compound, symmetry, case, functional, remark, result, experiment
ordered As2Te0.5Se2.5, -, isolated sheet, HSE06@PBE, doubtful, electron affinity (EA) 3.43 eV, -
Al3Pt2Ru, "P2/m, no. 10", -, PET-OMat-S (machine-learned potential), -, atomic volume 14.2 Å3/atom, -
TaNbP4, Cm, -, PET-MAD-S 1.6 (machine-learned potential), -, ΔEf -0.76 eV atom⁻¹, -
Li3PS2Se2(110) slab, "Fmm2, no. 42", 14.4-Å-thick slab, GGA-PBEsol, -, VBM depth below vacuum 5.97 eV, -
trigonal Te(0001) slab, -, 11.9-Å-thick slab, HSE06, -, electron affinity (EA) 4.98 eV, Te (P3121): electron affinity = 4.6 eV
TiNiCu, I4mm, "(110) surface, 8.9 Å film", GGA-PBEsol, -, electron work function 4.58 eV, -
ScGe2SbSe5, "P3m1, no. 156", "isolated sheet, 1L", r²SCAN, doubtful, VBM depth below vacuum 6.40 eV, -
Cd12Se9Te2S, "Cm, no. 8", -, HSE06@PBE, -, computed bandgap energy 1.29 eV, -
ordered InP0.5Sb0.5(11-20) slab, "R3m, no. 160", 8.8-Å-thick slab, GGA-PBEsol, -, mean nearest-neighbor separation 2.603 angstrom; separation of the film's two opposite outermost atomic planes 7.689 angstrom; minimum nearest-neighbour distance 2.525 angstrom, -
Pb7K2, "P-3m1, no. 164", -, LDA, -, DOS within ~0.4 eV of EF 0.483 states/eV per atom, -
Zn2CuNi, "P4/mmm, no. 123", -, GGA-PBE, -, ΔEf -0.16 eV atom⁻¹, -
ordered Hf0.25Zr0.75C, "Pm-3m, no. 221", -, SevenNet-l3i5 (machine-learned potential), -, shear modulus (VRH average) 155.5 GPa; Hill Young's modulus EH 380.3 GPa; mixing enthalpy with respect to Fm-3m HfC and Fm-3m ZrC 4.841 meV/atom, -
cubic diamond (C), -, "(110)-oriented surface, hydrogen-terminated film, 8.8 Å thick", GGA-PBEsol, doubtful: it includes the strain energy of another functional's geometry, excess energy per unit surface area vs. the bulk and free H2 molecules -0.804 J m-2, -
Sb2Te3, "R-3m, no. 166", "Te(Sb)^×, 35-atom supercell, Sb-rich conditions", LDA, doubtful: it includes the strain energy of another functional's geometry, formation energy E_f 0.97 eV, -
antifluorite Li2Se, Fm-3m, -, GGA-PBE, -, atomic volume 18.1 Å3/atom, volume = 18.05 Å³/atom (diffraction)
Co6NbGe6, "P6/mmm, no. 191", -, GGA-PBE, -, DOS within ~0.4 eV of EF 0.720 states/eV per atom, -
SrCaPt2Cd, Imm2, -, GGA-PBE, -, DOS within ~0.2 eV of EF 0.433 states/eV per atom, -
Si6C5Ge, "Pmm2, no. 25", "Al(Si) (site 3 of 4), 1 out of 24", PET-OMat-S (machine-learned potential), -, substitution energy -0.05 eV, -
W2C(010) slab, "Pbcn, no. 60", 12.1-Å-thick slab, GGA-PBEsol, -, specific surface energy 3.51 J m-2, -
wurtzite BP(10-10) slab, -, 8.3-Å-thick slab, GGA-PBE, -, specific surface energy 1.46 J m-2, -
MoPt2Si3, Pmc21, "Al substituting for Si (next to 2 Mo, 4 Pt and 2 Si), 1 in 12", GGA-PBEsol, -, DOS within ~0.4 eV of EF 0.206 states/eV per atom, -
ordered Hf0.8Zr0.2Se2, "C2/m, no. 12", -, PET-OMAD-S+D3(BJ) (machine-learned potential), without LO-TO splitting, ω_max(Γ) 247 cm⁻¹, -
NiCrTe2, -, "slab model of the (11-20) surface, thickness ≈ 8 Å, Se substituted for the outermost Te", GGA-PBEsol, -, DOS within ~0.2 eV of EF 0.739 states/eV per atom; spin polarization near the Fermi level 33.44 %; largest on-site spin moment 3.275 μB, -
Ga5AlN6, P31m, "(10-10) surface, 14.3 Å film", r²SCAN, -, electron affinity (EA) 3.63 eV, -